First-principles data

Crystal & Space group & System & Theory & Formation energy from the elements [eV per atom] & measured \\
\hline
Li11N4 & P-6m2 & - & r2SCAN & -0.38 & - \\
KVF3 & P63/m & - & PBE & -2.59 & - \\
Rb3TlH6 & P21/c & - & r2SCAN & 0.02 & - \\
AcNi2Sn2 & I4/mmm & - & r2SCAN & -0.51 & - \\
Ac2TeSeF2 & P4/nmm & - & r²SCAN+rVV10 & -3.27 & - \\
Ti2Rh6B & Fm-3m & - & PBEsol & -0.70 & - \\
ordered Cs0.75Li0.25Ge & Cmcm & - & r2SCAN & -0.32 & - \\
PrB3 & P2/m & NSP calculation & PBE & -0.36 & - \\
CsTl2SbF6 & P-1 & - & r²SCAN+rVV10 & -2.40 & - \\
CaBi3 & Fm-3m & - & r2SCAN & -0.23 & - \\
CoNi14In7 & Amm2 & - & r2SCAN & -0.07 & - \\
LuPd2Si & Pnma & - & r2SCAN & -0.99 & - \\
CsThBrCl4 & Pnma & - & r2SCAN & -2.40 & - \\
Li2LaTa2O7 & I4/mmm & - & r2SCAN & -3.04 & - \\
Pb3Lu2Te2O12 & P1 & - & PBE & -1.71 & - \\
Sr3Er2O6 & R-3c & - & HSE06 & -3.13 & - \\
ordered Cs0.8K0.2Br & P4/mmm & - & r²SCAN+rVV10 & -2.03 & - \\
TmPt3B & I4mm & - & PBE & -0.90 & - \\
Gd2MnC2Br & Amm2 & - & PBE & -0.64 & - \\
Sm5NiBi3 & P63/mcm & - & PBEsol & -0.77 & - \\
TlAu(CN)2 & R-3m & - & r2SCAN & 0.26 & - \\
Na3YP6O18 & P312 & - & r2SCAN & -2.53 & - \\
orthorhombic Sb2S3 & - & - & r2SCAN & -0.30 & formation enthalpy -151.7 kJ/mol (298 K, EMF of concentration cells) \\
K2Co(SeO3)2 & C2/m & - & r²SCAN+U & -1.34 & - \\
NaClO4 & I41/a & NSP calculation & r2SCAN & -0.62 & NaClO4 (Cmcm): formation enthalpy -383.3 kJ/mol, or -0.6621 eV/atom (298 K) \\
BaLu2F8 & C2/m & - & PBE & -4.00 & - \\
CrMnP8 & P1 & - & r²SCAN+rVV10 & -0.34 & - \\
Cs2BiCuCl6 & P4mm & - & HSEsol & -1.41 & - \\
Y6NiAl2 & Immm & - & PBE & -0.31 & - \\
Li3BiF6 & P-1 & - & r2SCAN & -2.89 & - \\
Cs2PoF6 & Fm-3m & - & r2SCAN & -2.68 & - \\
KCu(NO3)2 & R-3 & - & r2SCAN & -0.65 & - \\